{"compound": "glaserite-type K3LuV2O8", "method": "HSE06", "theoretical band gap [eV]": 5.12}
{"compound": "HfPb2GeO8", "space_group": "Cmm2", "system": "on the lattice of HfSn2GeO8", "method": "DSH", "theoretical band gap [eV]": 3.56}
{"compound": "InAl3P2SbAs", "space_group": "Amm2", "system": "at 1.5 GPa", "method": "HSE06", "theoretical band gap [eV]": 0.57}
{"compound": "TiFeNiAl", "space_group": "F-43m", "system": "+1.5% biaxial strain in the (001) plane", "method": "PBEsol", "theoretical band gap [eV]": 0.00}
{"compound": "rhombohedral InGaO3", "space_group": "#161", "system": "+1.5% (0001) biaxial strain, out-of-plane dimension fixed", "observed": "unstrained InGaO3 (β-Ga2O3 type, C2/m): band gap 3.3 eV (approximate)", "method": "HSE06", "theoretical band gap [eV]": 3.15}
{"compound": "orthorhombic CdPb4S2Se3", "space_group": "#44", "method": "HSE12s+SOC", "theoretical band gap [eV]": 0.89}
{"compound": "wurtzite-derived β-CuGaO2", "observed": "optical gap 1.47 eV (at an unstated temperature, by diffuse reflectance, on a powder)", "method": "HSE06", "theoretical band gap [eV]": 1.32}
{"compound": "AlB3N4", "space_group": "Pm", "method": "HSE06", "theoretical band gap [eV]": 4.23}